Simulation summary

crystal; symmetry; case; lab value; theory; remark; atomic volume [Å3/atom]
Ag3NO4; P-43n; -; -; r2SCAN; -; 12.5
tetragonal Ag5FI4; I4/mmm; -; -; PBEsol; -; 26.1
cubic Ir4Mn3Al; Im-3m; -; -; PBEsol; -; 13.5
trigonal TaTi3S8; P-3m1; -; -; GFN1-xTB (tight binding); doubtful: it relaxed to a cell whose proportions differ from the given one's by over 8%; 16.9
monoclinic Sn2GeSiO8; C2; under biaxial strain of -1% in the (001) plane; -; PBEsol; -; 15.6
monoclinic SnSi3C2Ge2; Cm; under biaxial strain of -0.5% in the (001) plane; -; PBE; -; 16.8
Ga2Al3BN6; P3m1; -; -; r2SCAN; -; 10.0
brookite TiO2; Pbca; -; volume 10.72 Å³/atom (diffraction); LDA; -; 10.4